DFT results

We ran Boltzmann equation in the hybrid HSE06 on monoclinic tribarium tungstate (P21/c, no. 14) (temperature: 300) and found that its HSE06-BTE ⟨κl⟩ at 300 K is 0.75 W/m-K, its lattice contribution to the thermal conductivity at 300 K, minimized over direction (Boltzmann equation, HSE06 hybrid functional) is 0.66 W/m-K, its κL anisotropy (max/min) at 300 K from the HSE06 phonon BTE is 1.30, its mode-averaged relative phonon linewidth ⟨Γ/ω⟩ (HSE06 + BTE, 300 K) is 7.22 % and its proportion of lattice thermal conductivity due to interband phonon tunnelling at 300 K (Boltzmann transport, HSE06) is 60.45 %.
We ran r2SCAN meta-GGA on rhombohedral Hf2Be2C3 (R-3m, no. 166) and found that its bulk elastic modulus is 231 GPa.
We ran r2SCAN, of the electrons alone, at long wavelengths on trigonal ScAl13N14 (P3, no. 143) and found that its birefringence magnitude is 0.041 and its n is 2.094.
As measured, V2O5 (Pmmn) has a thermal conductivity of 4.4 W/(m K) (298 K). When B-vanadium pentoxide (C2/c, no. 15) (temperature: 300) is calculated with Boltzmann equation in r2SCAN+rVV10, the lattice thermal conductivity (κxx + κyy + κzz)/3 at 300 K (r2SCAN, BTE) is 7.82 W/m-K, the lattice thermal conductivity along the least conductive direction at 300 K (BTE, r2SCAN) is 5.85 W/m-K, the ratio of largest to smallest principal lattice thermal conductivity at 300 K from the phonon Boltzmann equation at the r²SCAN level is 1.75, the r2SCAN Boltzmann-equation mean phonon linewidth relative to frequency at 300 K is 2.10 % and the r2SCAN BTE coherent share of κ_lat at 300 K is 9.00 %.
We ran r2SCAN meta-GGA on trigonal Be2AuAlO4 (P-3m1, no. 164) and found that its enthalpy of formation is -2.51 eV per atom.
When tetragonal Sr3ON4(310) surface (I4/mmm, no. 139) is calculated with r2SCAN+rVV10, the surface energy σ is 0.86 J/m^2.
We ran Boltzmann equation in PET-OMat, on a structure that the potential relaxed and DFT didn't on V4O9 (C2221) (temperature: 300) and found that its directionally averaged lattice contribution to the thermal conductivity at 300 K (MLFF + BTE) is 1.69 W/m-K, its phonon thermal conductivity in the direction of highest conductivity at 300 K from Boltzmann transport calculations with an ML potential is 2.07 W/m-K, its lattice thermal conductivity along the least conductive direction at 300 K (BTE, machine-learned potential) is 1.24 W/m-K, its highest-to-lowest directional ratio of lattice thermal conductivity κl at 300 K obtained by solving the BTE with a machine learning potential (MLP) is 1.67, its average isotopically pure lattice thermal conductivity at 300 K (BTE, machine-learning potential) is 1.70 W/m-K and its mean frequency-normalised phonon linewidth at 300 K from MLIP-based Boltzmann transport is 2.61 %.
When orthorhombic LiAl2TaN4 (Pmn21, no. 31) is calculated with r2SCAN meta-GGA, the enthalpy of formation is -1.36 eV per atom.
When monoclinic Rb5SnP3 (P21/c, no. 14) (temperature: 300) is calculated with r2SCAN+rVV10, the c-axis lattice thermal conductivity at 300 K from the Boltzmann transport equation with r2SCAN is 0.39 W/m-K.
When Lu2HfSe5 (C2/m) (temperature: 300) is calculated with Boltzmann equation in PET-MAD, on a structure that the potential relaxed and DFT didn't, the directionally averaged lattice contribution to the thermal conductivity at 300 K (MLFF + BTE) is 3.23 W/m-K, the phonon thermal conductivity in the direction of highest conductivity at 300 K from Boltzmann transport calculations with an ML potential is 4.77 W/m-K, the lattice thermal conductivity along the least conductive direction at 300 K (BTE, machine-learned potential) is 1.50 W/m-K, the highest-to-lowest directional ratio of lattice thermal conductivity κl at 300 K obtained by solving the BTE with a machine learning potential (MLP) is 3.18, the average isotopically pure lattice thermal conductivity at 300 K (BTE, machine-learning potential) is 3.25 W/m-K and the mean frequency-normalised phonon linewidth at 300 K from MLIP-based Boltzmann transport is 2.20 %.
When tetragonal Ca4YO5 (I4/m, no. 87) is calculated with r2SCAN meta-GGA, the photon-energy span of the optically clear window above the lowest-lying plasmon mode is 3.45 eV, the hyperbolic bandwidth is 0.00 eV, the CIELAB chroma is 65, the lightness L* is 33, the CIE a* is 57 and the b* component in CIE L*a*b* color space is 30.
When monoclinic Hg2NbSbO6 (C2, no. 5) is calculated with r2SCAN with independent particles and HSE06's gap, where absorption reaches 1 per μm, the threshold energy hν for an absorption coefficient of 1 per micron is 3.31 eV.
We ran r2SCAN+rVV10 on CdPdO3 (R-3) and found that its calculated band-gap energy is 1.29 eV.
When rhombohedral Cs3Rb5(SH)4I4 (R3m, no. 160) is calculated with HSE06 hybrid DFT, the calculated smallest direct band-gap energy Eg,dir is 4.60 eV and the calculated band gap in the presence of spin-orbit coupling is 4.44 eV.
When cubic Sc2CO (Fd-3m, no. 227) is calculated with HSE06 hybrid DFT, the calculated smallest direct band-gap energy Eg,dir is 0.58 eV, the theoretical density is 4.10 g/cm^3 and the formation energy with respect to competing phases is 22 meV/atom.
We ran r2SCAN meta-GGA on ZrBeSi (P63/mmc) and found that its electrical resistivity at 300 K is 14.5 micro-ohm cm.
We ran r2SCAN meta-GGA on the (01-12) surface of Pb2ScSbO6 (R3) (remark: may be polar) and found that its surface energy σ is 0.96 J/m^2.
When orthorhombic PtSiS (Pbca, no. 61) is calculated with r2SCAN+rVV10, the max. principal κL (300 K, BTE, r2SCAN) is 41.59 W/m-K.
When hexagonal manganese selenide(10-11) surface (P63/mmc, no. 194) is calculated with r2SCAN meta-GGA, the surface energy σ is 0.55 J/m^2.
We ran r2SCAN+rVV10 on tetragonal LaCuPO (P4/nmm, no. 129) and found that its shear elastic modulus is 52 GPa and its Young's modulus is 131 GPa.
We ran Monte Carlo on r2SCAN's valleys on tetragonal MgAl2Se4 (I-4, no. 82) (bands: r2scan, direction: fastest, kelvin: 300, field: 100, length: 50) and found that its Monte Carlo electron mobility along the field is 160 cm²/(V s).
We ran r2SCAN meta-GGA on orthorhombic zinc tin nitride(121) surface (Pna21, no. 33) (remark: may be polar) and found that its surface energy σ is 1.72 J/m^2.
We ran HSE06 hybrid DFT on Cu2ZnGeTe4 (Pc) and found that its calculated smallest direct band-gap energy Eg,dir is 0.90 eV.
Experimentally, MgSb2O6 (P42/mnm) has a formation enthalpy of -1733 kJ/mol, or -1.996 eV per atom (at 298 K, from the Gibbs energy and entropy). When byströmite (magnesium antimonate) is calculated with r2SCAN meta-GGA, the enthalpy of formation is -1.95 eV per atom.
When hexagonal Zr3Ru2CuIn3(11-21) surface (P-62m, no. 189) is calculated with r2SCAN meta-GGA, the surface energy σ is 1.50 J/m^2.
When monoclinic KNaAl2Sb8(010) surface (Pm, no. 6) is calculated with r2SCAN+rVV10, the surface energy σ is 0.73 J/m^2.
When orthorhombic ZnMnSnN3 (C222, no. 21) is calculated with r2SCAN meta-GGA, the net magnetic moment μ is 0.00 Bohr magnetons per atom.
When hexagonal GdAu3O6 (P63/mmc, no. 194) is calculated with r2SCAN meta-GGA, the atomic volume is 15.6 Å³/atom.
When cubic lutetium tungstate (Ia-3d, no. 230) is calculated with r2SCANh, the total (electronic + ionic) dielectric constant is 7.0.
We ran r2SCAN+rVV10 on tetragonal KAcS2(113) surface (P4/mmm, no. 123) (remark: perhaps lowered by a distortion) and found that its surface energy σ is 0.59 J/m^2.
We ran r2SCAN+rVV10 on rhombohedral PbCd(BO3)2 (R-3, no. 148) and found that its enthalpy of formation is -1.94 eV per atom.
We ran r2SCAN meta-GGA on tetragonal ThMgAsN (P4/nmm, no. 129) and found that its bulk elastic modulus is 77 GPa.